First-principles data

| Compound | Symmetry | Method | Remark | Pugh's ductility index (B/G) | Speed of longitudinal sound waves [km s⁻¹] | Shear-wave speed cs [km s⁻¹] | Average sound speed v_avg [km s⁻¹] | T_Debye [K] | Minimum lattice thermal conductivity [W m⁻¹ K⁻¹] | measured |
|---|---|---|---|---|---|---|---|---|---|---|
| Nb2PtZn3 | P63/mmc, #194 | r²SCAN | metallic, and in good metals electrons carry most of the heat | 2.04 | 5.34 | 2.91 | 3.24 | 391 | 1.0 | - |
| Ti8NiRh3 | P4/mmm, #123 | r²SCAN | metallic, and in good metals electrons carry most of the heat | 2.01 | 6.36 | 3.48 | 3.88 | 468 | 1.2 | - |
| SrCu2(BO3)2 | I-42m | r²SCAN | - | 2.49 | 5.44 | 2.79 | 3.12 | 403 | 1.2 | - |
| Y6GeAs5 | C2/m, #12 | r²SCAN | metallic, and in good metals electrons carry most of the heat | 1.72 | 5.07 | 2.90 | 3.22 | 329 | 0.71 | - |
| La5Mg8Sn8 | C2/m, #12 | r²SCAN | metallic, and in good metals electrons carry most of the heat | 1.48 | 4.39 | 2.61 | 2.89 | 283 | 0.58 | - |
| KPrSiSe4 | P21, #4 | r2SCAN+rVV10 | - | 1.72 | 3.17 | 1.81 | 2.01 | 196 | 0.40 | - |
| Pd3Sn4 | C2/m, #12 | r²SCAN | metallic, and in good metals electrons carry most of the heat | 2.89 | 4.08 | 1.99 | 2.23 | 242 | 0.60 | - |
| InCrSbF6 | P1 | r2SCAN+U+rVV10 | - | 2.65 | 2.73 | 1.37 | 1.53 | 182 | 0.48 | - |
| Zr6NiSb2 | P-62m, #189 | r²SCAN | metallic, and in good metals electrons carry most of the heat | 1.81 | 5.36 | 3.02 | 3.36 | 361 | 0.82 | - |
| MgInAlSe4 | I-4 | r2SCAN+rVV10 | - | 2.05 | 3.74 | 2.03 | 2.27 | 225 | 0.48 | - |
| YIrCu | Imma, #74 | r²SCAN | metallic, and in good metals electrons carry most of the heat | 2.81 | 4.49 | 2.21 | 2.48 | 287 | 0.75 | - |
| MgMn5O7F | R3m, #160 | r2SCAN+U | - | 2.85 | 6.89 | 3.37 | 3.79 | 500 | 1.5 | - |
| Co2RhSe4 | P-1, #2 | r²SCAN | metallic, and in good metals electrons carry most of the heat | 1.77 | 4.65 | 2.64 | 2.93 | 336 | 0.82 | - |
| Hf2NiPdCu2Al2 | P-4m2, #115 | r²SCAN | metallic, and in good metals electrons carry most of the heat | 3.35 | 4.77 | 2.21 | 2.49 | 301 | 0.85 | - |
| V2Mn2Fe2GeSi | P-4m2 | r²SCAN | metallic, and in good metals electrons carry most of the heat | 1.68 | 7.79 | 4.49 | 4.99 | 665 | 1.9 | - |
| MgPt5Sb | P4/mmm | r²SCAN | metallic, and in good metals electrons carry most of the heat | 2.56 | 4.28 | 2.17 | 2.43 | 282 | 0.73 | - |
| Ruddlesden-Popper Sr3Co2O7 | - | r2SCAN+U | metallic, and in good metals electrons carry most of the heat | 1.80 | 6.43 | 3.63 | 4.04 | 520 | 1.4 | - |
| Cu2F5 | C2/c | r²SCAN | - | 1.87 | 5.03 | 2.81 | 3.13 | 418 | 1.2 | - |
| HfZr2Se4 | C2/m, #12 | r²SCAN | metallic, and in good metals electrons carry most of the heat | 1.90 | 4.36 | 2.43 | 2.70 | 285 | 0.64 | - |
| Li2TlBiBr6 | R-3, #148 | r2SCAN+rVV10 | - | 2.05 | 2.39 | 1.30 | 1.45 | 135 | 0.27 | - |
| SnO2 | I4/m | r²SCAN | - | 3.02 | 5.35 | 2.56 | 2.88 | 347 | 0.95 | SnO2 (P42/mnm): longitudinal speed of sound 7.046 km/s (single crystal, Voigt-Reuss-Hill average of ultrasonic elastic constants), mean speed of sound 4.252 km/s (single crystal, Voigt-Reuss-Hill average of ultrasonic elastic constants); SnO2 (rutile, P42/mnm): transverse speed of sound 3.84 km/s, Debye temperature 563 K |
| Y2RuZnC | P4/mmm | r²SCAN | metallic, and in good metals electrons carry most of the heat | 1.75 | 5.74 | 3.27 | 3.64 | 406 | 0.96 | - |
| TiRhZnAl | F-43m | r²SCAN | - | 3.22 | 5.77 | 2.70 | 3.04 | 374 | 1.1 | - |
| Ni2CuAl4 | R-3m, #166 | r²SCAN | metallic, and in good metals electrons carry most of the heat | 2.13 | 6.66 | 3.58 | 4.00 | 503 | 1.4 | - |